vdW-DF3-opt2 run on C₁₅Bi₂O₁₅W₃ (P1̄) finished: atomic volume = 17 A^3/atom [experimental value: volume 17.61 Å³/atom (diffraction)]
MACE-MPA-0 (machine-learned potential) run on PdPt₂Ni₈Mn (Amm2) finished: atomic volume = 12 A^3/atom
WC run on NaSbS2 (C2/m) finished: atomic volume = 22 A^3/atom [experimental value: NaSbS2 (P-1): volume 23.95 Å³/atom (diffraction)]
DFT-PBEsol run on LaLi₂KCl₆ (R3) finished: atomic volume = 24 A^3/atom
PET-OMAD-S (machine-learned potential) run on SnInSb (F4̄3m) finished: atomic volume = 30 A^3/atom
EAM (force field) run on PdMo (Pmma), under biaxial strain of +4.5% in the (100) plane finished: atomic volume = 17 A^3/atom
DFT-r2SCAN run on YbSbO₄ (I4₁/amd) finished: atomic volume = 14 A^3/atom
DFT-r2SCAN run on CuMn₄Hf₅ (P4/mmm) finished: atomic volume = 17 A^3/atom
DFT-r2SCAN run on HgAg₂Yb₃Ge₃ (Amm2) finished: atomic volume = 21 A^3/atom
rVV10 run on Si₃O₄ (P2₁/c) finished: atomic volume = 10 A^3/atom
PET-MAD-S 1.6 (machine-learned potential) run on Sc2TiCu (P4/mmm) finished: atomic volume = 19 A^3/atom
PET-OMAD-S+D3(BJ) (machine-learned potential) run on C₂H₇N₃S₂ (P1̄) finished: atomic volume = 9 A^3/atom
DFT-r2SCAN run on Cu4In3Bi (C2/m) finished: atomic volume = 19 A^3/atom
DFT-r2SCAN run on GaPd₂Ti₂Sb (Ama2), under 10 GPa pressure finished: atomic volume = 17 A^3/atom
r²SCAN+D3(BJ) run on Bi₂CuLiO₂S₂ (P4̄m2) finished: atomic volume = 16 A^3/atom
CHGNet 0.3.0 (machine-learned potential) run on WTi2VO8 (P2/m) finished: atomic volume = 11 A^3/atom